First-principles data

Task: estimate the r2SCAN, for the best-conducting or the mean polarisation result for Ti2Mo3S10 [P3m1, #156].
Answer: photon energy for an interband contribution of 1 to the imaginary permittivity (light polarized along the best-conducting direction or polarization-averaged) 0.80 eV

Task: estimate the DFT (r2SCAN) result for AgO [P4/mbm, #127].
Answer: smallest principal plasma frequency ħω_p 2.30 eV, integrated solar absorptance A_sol of an optically flat surface 57 % and visible light transmission (VLT) at 200 nm film thickness 3 %

Task: estimate the DFT (r2SCAN) result for calcite-type ScBO3 (temperature: 300, grain: 20).
Answer: LTC in the direction of easiest heat flow at room temperature from the phonon Boltzmann equation at the r2SCAN level 18.32 W/mK, isotopically pure average lattice thermal conductivity at room temperature (r2SCAN, BTE) 18.12 W/mK, proportion of heat-carrying phonon scattering due to four-phonon interactions in an r2SCAN BTE calculation at room temperature 5 % and phonon mean free path at 50% cumulative lattice thermal conductivity at room temperature (BTE, r2SCAN) 32.8 nm

Q: What does DFT (r2SCAN) give for CaAgP [P-62m, #189]?
A: The cell volume per atom is 19.9 Å3/atom.
Measurements on CaAgP (P-62m) find a volume of 19.93 Å³/atom (diffraction).

Task: estimate the r2SCAN+U+rVV10 result for CsMnCrBr6 [R3, #146].
Answer: magnetic moment 0.89 μB per atom

Q: What does r2SCAN+rVV10 give for Hf3Ta3CoTe2 [P-62m]?
A: The largest principal value of the plasma frequency tensor is 3.51 eV and the range of the plasma energy ħω_p over all directions (highest minus lowest) is 1.32 eV.

Q: What does hybrid DFT (HSE06) give for Na2Sr2PbO5 [P-1, #2]?
A: The calculated direct band gap is 2.93 eV.

Q: What does r2SCAN+rVV10 give for Cs2TlYBr6 [Fm-3m]?
A: The crystallographic density Dx is 4.24 g cm⁻³, the signed distance to the hull of all other phases (positive above) is 41 meV per atom and the cohesive energy Ec is 3.60 eV atom⁻¹.

Q: What does hybrid DFT (HSE06) give for Ga(NH3)F2 [P1, #1]?
A: The calculated direct band gap is 5.36 eV.

Q: What does DFT (r2SCAN) give for Cs3CuTiS4 [P2/c, #13] (temperature: 300)?
A: The proportion of heat-carrying phonon scattering due to four-phonon interactions in an r2SCAN BTE calculation at room temperature is 18 % and the phonon mean free path at 50% cumulative lattice thermal conductivity at room temperature (BTE, r2SCAN) is 3.5 nm.

Q: What does DFT (r2SCAN) give for Ti3Mo2Ga3H [P63/mcm, #193]?
A: The cell volume per atom is 14.2 Å3/atom.

Q: What does r2SCAN+rVV10 give for K2PdAs [Cmcm]?
A: The net transport spin polarization along the majority-spin direction is -25 %, the root-mean-square band velocity at EF is 3.55 10⁵ m/s, the lowest Drude plasma frequency in any crystal direction is 0.55 eV, the ρ × λ is 46.0 10⁻¹⁶ Ω m², the minimum ρλ over the transport axes is 18.2 10⁻¹⁶ Ω m² and the highest ρλ among the transport axes is 484.6 10⁻¹⁶ Ω m².

Q: What does derived from perturbation theory for the dielectric response (r2SCAN) give for BiSeI [Pnma]?
A: The refractive index for light polarised along the slowest principal axis is 3.37 and the average Born effective charge of Bi is 4.19 e.

Task: estimate the DFT (r2SCAN) result for MgNbNi2Sb2 [P-4m2].
Answer: crystallographic density Dx 7.36 g cm⁻³, signed distance to the hull of all other phases (positive above) 63 meV per atom, cohesive energy Ec 4.15 eV atom⁻¹ and DOS(EF) 0.60 per eV per atom

Task: estimate the DFT (r2SCAN) result for Li2Nd2Ti3O10 [P21/c, #14].
Answer: static dielectric constant 93.9

Task: estimate the DFT (r2SCAN) result for CaLa3Bi3Te [Pm-3m, #221] (ISPIN = 1).
Answer: E_f -1.38 eV atom⁻¹